Simulation summary

We ran MACE-MPA-0 (machine-learned potential) on Bi1 La1 Na1 (I4/mmm, no. 139) and found that its bulk modulus B is 24 GPa.
We ran DFT-PBEsol on TaCoW2 (F-43m) (remark: not the ground state) and found that its bulk modulus B is 262 GPa.
When Ga₂O₃ (gallium(III) oxide) (R-3, no. 148) (using the Al₂O₃ cell parameters) is calculated with SevenNet-0 (machine-learned potential), the bulk modulus B is 289 GPa. In the lab, unstrained Ga2O3 (C2/m) shows a bulk modulus of 182.6 GPa (single crystal, resonant ultrasound spectroscopy).
We ran DFT-PBEsol on FePI (Pmn21) and found that its bulk modulus B is 103 GPa.
When Ag3 Al1 (Fm-3m, no. 225) is calculated with DFT-r2SCAN, the bulk modulus B is 109 GPa.
We ran SevenNet-l3i5+D3(BJ) (machine-learned potential) on As2 Ga4 P1 Sb1 (Amm2, no. 38) and found that its bulk modulus B is 65 GPa.
When Cu3 P1 S3 (R3c, no. 161) is calculated with PET-OMat-S (machine-learned potential), the bulk modulus B is 46 GPa.
When Al1 La1 Nb1 O6 Pb1 (F-43m, no. 216) is calculated with MACE-MPA-0 (machine-learned potential), the bulk modulus B is 191 GPa.
When Al1 Ga2 O6 Sc1 (R-3, no. 148) (R-3-type order, 100% pairs of dissimilar atoms) is calculated with SevenNet-0 (machine-learned potential), the bulk modulus B is 201 GPa.
We ran optB88-vdW on zincblende indium(III) antimonide and found that its bulk modulus B is 38 GPa. When InSb (F-43m) is measured, the bulk modulus is 47.4 GPa (zincblende).
When Pt1 S1 Te1 (F-43m, no. 216) is calculated with DFT-r2SCAN, the bulk modulus B is 51 GPa.
When chalcopyrite magnesium silicon arsenide is calculated with PW91, the bulk modulus B is 59 GPa.